At the DFT-LDA level, FeNbTe4 (space group P2/m) shows a density of states within about 0.2 eV of the Fermi level of 0.634 states/eV per atom, a spin polarisation near the Fermi level of -24.80 % and a largest spin moment on one atom of 0.988 μB.
At the DFT (PBE) level, W shows a density of states within about 0.2 eV of the Fermi level of 0.451 states/eV per atom and a mean Fermi velocity of 8.089 10⁵ m/s.
At the DFT (PBEsol) level, Co3Fe (space group Pm-3m) shows a density of states within about 0.2 eV of the Fermi level of 1.053 states/eV per atom, a mean Fermi velocity of 3.090 10⁵ m/s, a spin polarisation near the Fermi level of -66.13 % and a largest spin moment on one atom of 2.627 μB.
At the DFT (PBEsol) level, Cu1 Pt1 Sn2 (space group P-3m1) shows a density of states within about 0.2 eV of the Fermi level of 0.358 states/eV per atom and a mean Fermi velocity of 9.484 10⁵ m/s.
According to DFT-LDA, Au (+0.8% (001) biaxial strain) has a density of states within about 0.2 eV of the Fermi level of 0.282 states/eV per atom, a mean Fermi velocity of 13.43 10⁵ m/s, an energy relative to the unstrained cell of 0.231 meV/atom and a mean in-plane stress, positive in tension of 0.399 GPa.
According to DFT (PBEsol), D023 HfAl3 (space group I4/mmm) (at 10 GPa) has a density of states within about 0.2 eV of the Fermi level of 0.270 states/eV per atom.
At the DFT (PBE) level, Ni6Ge2P (space group P-62m) (at 4 GPa) shows a density of states within about 0.2 eV of the Fermi level of 0.219 states/eV per atom.
At the r2SCAN meta-GGA level, Co1 Ir1 Ru1 W1 (space group Pmmm) shows a density of states within about 0.2 eV of the Fermi level of 0.481 states/eV per atom and a mean Fermi velocity of 4.996 10⁵ m/s.
At the r²SCAN+rVV10 level, Co1 Li2 Mn1 P2 (space group P-4m2) (+0.5% (001) biaxial strain) shows a density of states within about 0.2 eV of the Fermi level of 0.478 states/eV per atom, an energy relative to the unstrained cell of 0.423 meV/atom and a mean in-plane stress, positive in tension of 1.006 GPa.
At the DFT (PBE) level, HfZrN2 (space group Pmma) (-3.6% biaxial strain in the (010) plane, other dimensions held) shows a density of states within about 0.2 eV of the Fermi level of 0.232 states/eV per atom, an energy relative to the unstrained cell of 67.51 meV/atom and a mean in-plane stress, positive in tension of -27.10 GPa.
At the r²SCAN+SOC level, NiAs-type SnCu (space group P63/mmc) (-4.5% uniaxial strain along [0001], other dimensions held) shows a density of states within about 0.2 eV of the Fermi level of 0.295 states/eV per atom, a mean Fermi velocity of 12.08 10⁵ m/s and a uniaxial stress, positive in tension of -9.440 GPa.
At the LDA (VWN) level, N3 Nb2 Ta1 (space group Immm) (under 2 GPa) shows a density of states within about 0.2 eV of the Fermi level of 0.460 states/eV per atom.
According to WC, As2 Cr1 Fe1 (space group Pmc2_1) (remark: doubtful) has a density of states within about 0.2 eV of the Fermi level of 0.561 states/eV per atom and a spin polarisation near the Fermi level of -36.85 %.
At the DFT (PBE) level, PdCo3Si4 (space group Pm) shows a density of states within about 0.2 eV of the Fermi level of 0.353 states/eV per atom.
According to LAK, simple cubic Sn (remark: doubtful) has a density of states within about 0.2 eV of the Fermi level of 0.603 states/eV per atom and a mean Fermi velocity of 12.94 10⁵ m/s.
According to DFT (PBE), WC-type NbN (space group P-6m2) (-4.5% (0001) biaxial strain) has a density of states within about 0.2 eV of the Fermi level of 0.089 states/eV per atom, an energy relative to the unstrained cell of 111.8 meV/atom and a mean in-plane stress, positive in tension of -38.74 GPa.
At the DFT-LDA level, Ga3PAsSb (space group P3m1) (remark: doubtful) shows a density of states within about 0.2 eV of the Fermi level of 0.026 states/eV per atom.
According to vdW-DF, Li2FeO2 (space group P-3m1) (on the lattice of Li2MnO2) has a density of states within about 0.2 eV of the Fermi level of 0.421 states/eV per atom, a spin polarisation near the Fermi level of -100 % and a largest spin moment on one atom of 3.606 μB.
At the DFT (PBE) level, BiFeO3 (space group P4mm) (remark: not the ground state) shows a density of states within about 0.2 eV of the Fermi level of 0.170 states/eV per atom, a spin polarisation near the Fermi level of -16.64 % and a largest spin moment on one atom of 3.402 μB. Experimentally, BiFeO3 (rhombohedrally distorted perovskite, R3c) has an ordered moment of 4.11 μB (single crystal, for Fe).
According to DFT (PBEsol), B2 Fe1 Pt1 (space group Imma) has a density of states within about 0.2 eV of the Fermi level of 0.544 states/eV per atom, a spin polarisation near the Fermi level of -51.11 % and a largest spin moment on one atom of 0.759 μB.
According to r2SCAN meta-GGA, Ru has a density of states within about 0.2 eV of the Fermi level of 0.786 states/eV per atom.
According to PW91, S1 Zr1 (space group P4/nmm) has a density of states within about 0.2 eV of the Fermi level of 0.626 states/eV per atom and a mean Fermi velocity of 5.349 10⁵ m/s.
At the DFT (PBE) level, Cr1 N1 W1 (space group P4/nmm) (+1% uniaxial deformation along [110]) shows a density of states within about 0.2 eV of the Fermi level of 0.520 states/eV per atom, an energy relative to the unstrained cell of 1.648 meV/atom and a uniaxial stress, positive in tension of 5.361 GPa.
According to revTPSS, ordered CoGe0.5Si0.5 (space group P4/mmm) (under 8 GPa) has a density of states within about 0.2 eV of the Fermi level of 0.458 states/eV per atom, a spin polarisation near the Fermi level of -14.93 % and a largest spin moment on one atom of 0.510 μB.
At the DFT-LDA level, Hf1 N1 W1 (space group P31m) (+2.4% (11-20) biaxial strain, out-of-plane dimension fixed) shows a density of states within about 0.2 eV of the Fermi level of 0.305 states/eV per atom, an energy relative to the unstrained cell of 30.49 meV/atom and a mean in-plane stress, positive in tension of 14.93 GPa.
According to DFT-LDA, Ba2 Ir1 O4 (space group I4/mmm) (-1.5% uniaxial deformation along [100]) has a density of states within about 0.2 eV of the Fermi level of 0.468 states/eV per atom, an energy relative to the unstrained cell of 1.898 meV/atom and a uniaxial stress, positive in tension of -2.843 GPa.
At the RPBE level, Co3 Pt1 Si4 (space group R3) (+3.6% [0001]/[1-100] shear strain) shows a density of states within about 0.2 eV of the Fermi level of 0.432 states/eV per atom.
According to LAK, ordered Sn0.375Si0.125Ge0.5 (space group P-43m) (+2.4% (001) biaxial strain, out-of-plane dimension fixed) has a density of states within about 0.2 eV of the Fermi level of 0.006 states/eV per atom.
According to LAK, Pb1 Sn1 Zn2 (space group Pm) (+1% (001) biaxial strain) has a density of states within about 0.2 eV of the Fermi level of 0.364 states/eV per atom and a mean Fermi velocity of 11.75 10⁵ m/s.
At the DFT (PBE) level, Mo1 Na1 O1 S1 (space group R3m) (+2% (0001) biaxial strain) shows a density of states within about 0.2 eV of the Fermi level of 0.450 states/eV per atom and a mean Fermi velocity of 4.307 10⁵ m/s.
According to optB88-vdW, Ni1 Pd1 Si2 (space group P2_1) has a density of states within about 0.2 eV of the Fermi level of 0.308 states/eV per atom.
At the LAK level, In2AsSb (space group C222) (-1.5% uniaxial strain along [100]) shows a density of states within about 0.2 eV of the Fermi level of 0.391 states/eV per atom.